Simulation summary

ZnTiCSe in R3m, fixed ZnTiCS cell by SevenNet-l3i5 (machine-learned potential) -> C44 5.30 GPa
Fe3PdPtNi intermetallic in P3m1 by MACE-MPA-0 (machine-learned potential) -> C44 37.23 GPa, νH 0.378, longitudinal wave velocity of the polycrystalline aggregate 4.809 km/s, transverse sound velocity vt of the polycrystalline aggregate 2.129 km/s, Debye temperature derived from elastic moduli 301.8 K
IrCo3GeSi3 in R3 by SevenNet-l3i5 (machine-learned potential) -> C44 58.76 GPa, νH 0.336, longitudinal wave velocity of the polycrystalline aggregate 5.144 km/s, transverse sound velocity vt of the polycrystalline aggregate 2.555 km/s, Debye temperature derived from elastic moduli 372.9 K
Fe2NF in R-3m by MACE-MPA-0 (machine-learned potential) -> C44 12.53 GPa, νH 0.381
zinc-blende tantalum(IV) carbide by DFT (PBEsol) -> C44 88.14 GPa
Hf3Nb2Al3 intermetallic in P6_3/mcm by PET-OMAD-S (machine-learned potential) -> C44 54.65 GPa, νH 0.313, longitudinal wave velocity of the polycrystalline aggregate 4.553 km/s, transverse sound velocity vt of the polycrystalline aggregate 2.376 km/s, Debye temperature derived from elastic moduli 299.4 K
Ag2ClI in R-3m by MACE-MPA-0 (machine-learned potential) -> C44 4.48 GPa, νH 0.423, longitudinal wave velocity of the polycrystalline aggregate 2.647 km/s, transverse sound velocity vt of the polycrystalline aggregate 0.968 km/s, Debye temperature derived from elastic moduli 111.0 K
indium gallium aluminum selenide In2GaAlSe6 in P-6m2 by SevenNet-0+D3(BJ) (machine-learned potential) -> C44 19.22 GPa, νH 0.445, longitudinal wave velocity of the polycrystalline aggregate 3.616 km/s, transverse sound velocity vt of the polycrystalline aggregate 1.142 km/s, Debye temperature derived from elastic moduli 133.3 K
Au in Fm-3m by r2SCAN meta-GGA -> C44 26.22 GPa, νH 0.443, longitudinal wave velocity of the polycrystalline aggregate 3.115 km/s, transverse sound velocity vt of the polycrystalline aggregate 0.996 km/s, Debye temperature derived from elastic moduli 129.9 K; vs measured: C44 = 42 GPa (fcc), Poisson's ratio = 0.44 (annealed), longitudinal speed of sound = 3.24 km/s (approximate), transverse speed of sound = 1.2 km/s (polycrystal, 295 K), Debye temperature = 165 K (fcc, 0 K, calorimetric)
wurtzite SiGe in P63mc by GFN1-xTB (tight binding) -> C44 29.89 GPa, νH 0.284, HV (empirical estimate) 5.756 GPa, longitudinal wave velocity of the polycrystalline aggregate 5.918 km/s, transverse sound velocity vt of the polycrystalline aggregate 3.249 km/s, Debye temperature derived from elastic moduli 378.3 K
Mg2Zn3O5 in R3m by rigid-ion Morse (force field) -> C44 29.94 GPa
MgLa2GeO6 in P4/mmm by MACE-MPA-0 (machine-learned potential) -> C44 82.11 GPa
AlBNSb in P-6m2 by PET-MAD-S 1.6+D3(BJ) (machine-learned potential) -> C44 0.88 GPa
L12 Ag3Au in Pm-3m by DFT (PBEsol) -> C44 52.56 GPa, νH 0.376, longitudinal wave velocity of the polycrystalline aggregate 3.726 km/s, transverse sound velocity vt of the polycrystalline aggregate 1.664 km/s, Debye temperature derived from elastic moduli 218.7 K
LiPtGa2 intermetallic in Fm-3m by DFT (PBEsol) -> C44 71.52 GPa, νH 0.356
HfNbGe2O8 in I-4m2 by MACE-MPA-0 (machine-learned potential) -> C44 70.48 GPa, νH 0.326, longitudinal wave velocity of the polycrystalline aggregate 6.868 km/s, transverse sound velocity vt of the polycrystalline aggregate 3.493 km/s, Debye temperature derived from elastic moduli 513.3 K